Calculated properties

- Au2O7Se2 in No. 32: HSE06+D3 calculated E_g (direct) 3.09 eV, ρ 6.98 g/cc, energy above the lowest-energy combination of other phases 37 meV/atom
- ScRbO2 in No. 194: HSE06 calculated E_g (direct) 5.56 eV, bandgap calculated with spin–orbit coupling (SOC) 5.08 eV
- BiRhTe in P213: HSE06 calculated E_g (direct) 0.63 eV
- ZnAg2SiTe4 in No. 82: HSE06+D3 calculated E_g (direct) 1.73 eV, ρ 5.98 g/cc, energy above the lowest-energy combination of other phases 5 meV/atom
- ScBiSe3 in No. 11: HSE06 calculated E_g (direct) 1.90 eV
- CdGe2O5 in No. 2: HSE06 calculated E_g (direct) 3.71 eV, bandgap calculated with spin–orbit coupling (SOC) 3.56 eV
- VBa2O4 in No. 14: r2SCAN+U calculated E_g (direct) 1.06 eV, bandgap calculated with spin–orbit coupling (SOC) 1.02 eV
- MgZnGe2As4 in I-4: HSE06 calculated E_g (direct) 1.22 eV
- K3Se5 in No. 1: HSE06 calculated E_g (direct) 1.70 eV, bandgap calculated with spin–orbit coupling (SOC) 1.61 eV
- ZnCaS2 in No. 31: r2SCAN+rVV10 calculated E_g (direct) 2.23 eV
- ordered Hg0.5Zn0.5S in No. 160: HSE06 calculated E_g (direct) 1.39 eV, ρ 6.00 g/cc, energy above the lowest-energy combination of other phases 33 meV/atom
- ilmenite-type TiZnO3 in No. 148: HSE06 calculated E_g (direct) 4.78 eV [observed: band gap 3.1 eV]
- Bi2OTe2 in No. 129: HSE06+D3 calculated E_g (direct) 0.97 eV, ρ 8.61 g/cc, energy above the lowest-energy combination of other phases 117 meV/atom
- ZrHfSeS5 in No. 6: HSE06 calculated E_g (direct) 1.88 eV
- Cs3IO5 in No. 129: r2SCANh calculated E_g (direct) 3.27 eV, bandgap calculated with spin–orbit coupling (SOC) 3.28 eV, ρ 5.02 g/cc, energy above the lowest-energy combination of other phases 13 meV/atom
- CdZn3Se4 in I-42m: HSE06 calculated E_g (direct) 2.10 eV [observed: CdZn3Se4 (alloy, F-43m): band gap 2.46 eV (film, 15 K, photoluminescence)]
- Sc2KF7 in No. 65: HSE06 calculated E_g (direct) 8.40 eV
- Al4C2SeS in No. 156: HSE06 calculated E_g (direct) 3.95 eV, bandgap calculated with spin–orbit coupling (SOC) 3.21 eV
- spinel In2MgO4 in No. 227: r2SCAN calculated E_g (direct) 2.60 eV
- Zn2SrO3 in No. 36: HSEsol calculated E_g (direct) 3.29 eV, bandgap calculated with spin–orbit coupling (SOC) 3.28 eV, ρ 5.33 g/cc, energy above the lowest-energy combination of other phases 20 meV/atom
- Mg2Ge3O8 in P4332, no spin: r2SCAN calculated E_g (direct) 4.26 eV
- Ta3ScNa6Si6O24 in No. 1: HSE06 calculated E_g (direct) 5.57 eV
- double perovskite NbAlCa2O6: HSE06 calculated E_g (direct) 5.17 eV, bandgap calculated with spin–orbit coupling (SOC) 5.09 eV
- TaYSr2O6 in No. 87: HSE06 calculated E_g (direct) 5.52 eV, ρ 6.38 g/cc, energy above the lowest-energy combination of other phases 16 meV/atom [observed: TaYSr2O6 (P21/c): optical gap 4.7 eV (at room temperature, from the onset of optical absorption)]
- monoclinic WY2O6: HSE06 calculated E_g (direct) 4.96 eV, ρ 6.82 g/cc, energy above the lowest-energy combination of other phases -25 meV/atom [observed: WY2O6 (P21/m): density 6630 kg/m³, or 6.63 g/cm³]
- SrGe2O5 in Pbam: HSE06 calculated E_g (direct) 4.27 eV, bandgap calculated with spin–orbit coupling (SOC) 4.21 eV, ρ 5.62 g/cc, energy above the lowest-energy combination of other phases 59 meV/atom
- V2Mg3O8 in No. 64: r2SCAN+U calculated E_g (direct) 3.74 eV [observed: optical gap 3.85 eV (fundamental absorption boundary, optical absorption)]
- BeAg2SiTe4 in No. 121: HSE06 calculated E_g (direct) 0.92 eV
- HfMnI6 in No. 163: HSE06 calculated E_g (direct) 2.86 eV
- AlGaAg2S4 in No. 82: HSE06 calculated E_g (direct) 2.70 eV, bandgap calculated with spin–orbit coupling (SOC) 2.69 eV, ρ 4.24 g/cc, energy above the lowest-energy combination of other phases 1 meV/atom
- Ba(BF4)F in P21/m: HSE06 calculated E_g (direct) 10.02 eV, bandgap calculated with spin–orbit coupling (SOC) 9.96 eV
- AgErTe2 in No. 156: HSE06 (remark: 4f levels left out) calculated E_g (direct) 2.48 eV